tetragonal H1 I1 K2 in P4/mmm, #123, at 1 GPa by DFT (PBE) -> hole effective mass (harmonic mean over directions) 0.776 mₑ
S1 Se1 W1, ultrathin sheet by DFT (PBE) (remark: doubtful) -> IP 5.2 eV
NaNbF3 in Pm-3m, at 12 GPa by DFT (PBEsol) -> volume 14 Å3/atom
monoclinic C1 N4 Si2 in P21/m, #11, +1% uniaxial strain along [010] by DFT (PBEsol) -> volume 9 Å3/atom
Te2 Zr1, ultrathin sheet by DFT-LDA -> lattice parameter along the a axis 3.848 Å, average nearest-neighbor distance 2.864 Å, z_max − z_min of the atomic positions 3.616 Å
S2 Zr1, ultrathin sheet by DFT (PBE) -> calculated band-gap energy 1.2 eV
HfPtS4 in P2/m, -1% biaxial strain in the (100) plane by PET-OMAD-S+D3(BJ) (machine-learned potential) -> lowest zone-center optical phonon frequency (negative if imaginary) -75.30 1/cm
monoclinic Li3 Ni2 O6 Sb1 in C2/c, #15 by DFT (PBEsol) -> calculated band-gap energy 0.3 eV
orthorhombic Ge1 Hf1 Si1 Zr1 in Pmma, #51, on the lattice of HfTiSiGe by DFT (PBE) -> density of states within about 0.4 eV of the Fermi energy 0.448 states/eV per atom
cubic Eu1 Mg1 in Pm-3m, #221, -1% uniaxial strain along [001] by r2SCAN meta-GGA -> average band velocity magnitude at EF 2.622 10⁵ m/s, highest spin moment of any atom 6.562 μ_B
rhombohedral Bi1 Se3 Tl3 in R3m, #160 by r2SCAN meta-GGA -> heat of formation -0.4 eV per atom
tetragonal Br2 Co1 O2 Sr2 in I4/mmm, #139 by PBE+D3(BJ) -> density of states within about 0.2 eV of the Fermi energy 0.406 states/eV per atom, spin polarisation of the electronic states near the Fermi level -79.76 %, highest spin moment of any atom 2.084 μ_B
rhombohedral ordered In0.6Al0.4P in R3m, #160 by DFT (PBE) -> K0 68 GPa
PtNi3Si4 in Pm, +1% biaxial strain in the (001) plane by DFT (PBEsol) -> longest Ni bond length in the first coordination shell 2.749 Å, strain along the (001) plane normal -1.058 %
monoclinic ordered Mo0.2W0.8 in C2/m, #12 by PET-MAD-S 1.6 (machine-learned potential) -> volume 16 Å3/atom
trigonal As5 Ga6 Sb1 in P3m1, #156 by PBE0 (remark: doubtful: the step to a band edge, which was taken from another method's bands, may not hold here) -> calculated Eg (direct) 0.962 eV
monoclinic Ge1 O6 Pb1 Si1 in P2, #3 by r2SCAN meta-GGA -> electron band mass 0.67 mₑ
rutile NbO2 in P42/mnm, at 4 GPa by revPBE -> volume 12 Å3/atom; vs expt.: NbO2 (I41/a) at ambient pressure: volume = 11.59 Å³/atom (diffraction)
tetragonal Cs1 I3 Pb1 in I4/mcm, #140, +3.6% uniaxial strain along [100] by DFT (PBEsol) -> electron band mass 0.17 mₑ
cubic Au1 Ga2 Li1 in Fm-3m, #225 by DFT (PBE) -> lowest zone-center optical phonon frequency (negative if imaginary) 98.02 1/cm
tetragonal Ba2 Bi1 Nb1 O6 in P4/mmm, #123, at 10 GPa by r²SCAN+D3(BJ)-ATM -> volume 15 Å3/atom
Se4 Sn1 V1, ultrathin sheet, +1.6% biaxial strain in its plane by DFT (PBEsol) (remark: doubtful) -> spin polarisation of the electronic states near the Fermi level 48.86 %, highest spin moment of any atom 0.844 μ_B
monoclinic C3 Ge1 Si4 in Cm, #8 by DFT (PBEsol) -> density of states within about 0.2 eV of the Fermi energy 0.209 states/eV per atom
rhombohedral Al2 Bi1 Lu1 O6 in R3, #146, -2.4% biaxial strain in the (0001) plane by DFT (PBE) -> volume 11 Å3/atom
hexagonal Sb1 Se4 V1 in P-6m2, #187, +1% uniaxial strain along [11-20] by PBE+D3(BJ) -> lattice parameter along the a axis 3.468 Å, unit-cell edge length c 12.81 Å, mass per unit volume 6.044 g cm⁻³, average nearest-neighbor distance 2.652 Å, minimum first-shell coordination distance d_min of Sb 2.775 Å, longest Sb bond length in the first coordination shell 2.780 Å
rhombohedral Hg1 Mn1 Se2 in R3m, #160 by WC -> highest spin moment of any atom 4.264 μ_B
cubic Ir1 Mg1 O6 Sr2 in Fm-3m, #225, +2% biaxial strain in the (111) plane, other dimensions held by DFT (PBE) -> density of states within about 0.2 eV of the Fermi energy 0.716 states/eV per atom, total energy per atom referenced to zero strain 8.631 meV/atom, average in-plane stress (tensile positive) 5.532 GPa
monoclinic Al1 Ga2 In1 Sb4 in Pm, #6 by PET-OMAD-S (machine-learned potential) -> heat of formation -0.1 eV per atom
orthorhombic Co2 Fe5 Ni1 Pd2 in Amm2, #38, +1% uniaxial strain along [100] by DFT (PBEsol) -> calculated band-gap energy 0.0 eV
orthorhombic Hf1 O6 Sn2 Zr1 in Pmm2, #25 by HSE06@PBE -> calculated Eg (direct) 2.824 eV
O3-NaVO2, +1.5% biaxial strain in the (001) plane by SevenNet-l3i5+D3(BJ) (machine-learned potential) (remark: not the ground state; without LO-TO splitting) -> highest phonon wavenumber at q = 0 (without LO–TO splitting) 507 1/cm
Pt1 S2, ultrathin sheet by HSE06 hybrid DFT -> IP 7.0 eV